PBEsol0 run on KBe4As3 [#123] finished: calculated min. direct gap = 2.198 eV
DFT (PBEsol) run on 4H-SiC [P63mc] finished: bulk elastic modulus = 223 GPa; vs observed: bulk modulus 220 GPa (4H, 300 K, adiabatic, from measured elastic constants)
DFT (PBEsol) run on Mg2Hg2S3Se [R3m], -1% biaxial strain in the (11-20) plane finished: calculated min. direct gap = 0.197 eV
MACE-MPA-0 (machine-learned potential) run on NbPtSi [#129] finished: V/N = 16 Å³ per atom; vs observed: NbPtSi (Pnma): volume 15.00 Å³/atom (diffraction)